[HSE06] mercury bromide HgBr₂ [Cmc2₁, no. 36]: calculated band gap = 3.31 eV; vs lab value: band gap = 3.3 eV
[r²SCAN] intermetallic Nb₃Co₈Pt [P3m1, no. 156]: calculated band gap = 0.00 eV
[r²SCAN] Eu2RhH7 [C2/c]: calculated band gap = 0.00 eV
[HSE06] C2H4N6O [Pnn2]: calculated band gap = 4.94 eV
[r²SCAN] strontium gold scandium selenide SrAuScSe₃ [C2/m, no. 12]: calculated band gap = 0.09 eV
[HSE06] C₃₈H₂₂Br₂N₂O₆Zn [P1̄, no. 2]: calculated band gap = 2.25 eV
[HSE06] barium gadolinium zirconium oxide Ba₂GdZrO₆ [C2/m, no. 12]: calculated band gap = 0.00 eV
[HSE06] C₁₆H₁₅NO₃ [P1̄, no. 2]: calculated band gap = 3.29 eV
[r2SCAN+rVV10] As₂BiTe₃Y₆ [C2/m, no. 12]: calculated band gap = 0.00 eV
[HSE06] Br₂HSc [R3m, no. 160]: calculated band gap = 3.53 eV
[HSE06] nickel manganese oxide NiMn₂O₆ [P3̄1m, no. 162]: calculated band gap = 2.68 eV
[HSE06] radium strontium lead oxide RaSrPb₂O₆ [Pmc2₁, no. 26]: calculated band gap = 0.88 eV
[HSE06] gallium aluminum oxide GaAlO₂ [R3̄m, no. 166]: calculated band gap = 0.00 eV
[HSE06] rubidium sodium bismuth oxide RbNa₆BiO₆ [R3̄m, no. 166]: calculated band gap = 2.67 eV
[HSE06] lithium plutonium oxide Li₈PuO₆ [R3̄, no. 148]: calculated band gap = 3.64 eV
[HSE06] B₂O₆ScY [R3̄, no. 148]: calculated band gap = 6.61 eV